Computed values

1. Ti2WZn (space group P4/mmm): DFT (r2SCAN) CIE L* 77, a* coordinate in CIELAB color space 2, color parameter b* -4, CIELAB chroma C* 5
2. CH₄Co₂O₇P₂ (space group C2/c): r²SCAN+rVV10 volume 10.2 A^3/atom [expt.: volume 10.36 Å³/atom (293 K, diffraction)]
3. Mg9Si5 (space group R-3c): DFT (r2SCAN) D(EF) 0.041 per eV per atom
4. HoAl₃ (space group R3̄m): DFT (r2SCAN) average net Bader charge per Ho atom 1.15 e, average net Bader charge per Al atom -0.38 e
5. C10H8N4O6V (space group P21): r²SCAN+rVV10 magnetization M 0.03 μ_B/atom
6. ZrNb₅ (space group Cmmm): DFT (r2SCAN) ε1 at 633 nm -6.0, imaginary part of the dielectric constant at a wavelength of 633 nm 15
7. Sr₂Rh₃AgSn₄ (space group P4̄m2): DFT (r2SCAN) average net Bader charge per Sr atom 1.42 e, average net Bader charge per Rh atom -1.01 e, average net Bader charge per Ag atom -0.46 e, average net Bader charge per Sn atom 0.16 e
8. C₁₇H₁₃NO₅ (space group P1̄): r²SCAN + SOC spin-orbit-induced spin splitting in the valence band 0.00 meV, VB spin-splitting coefficient α 0.00 eV Å, spin-splitting energy ΔE (CB) 0.00 meV, coefficient α of the linear-in-k spin splitting in the conduction band 0.00 eV Å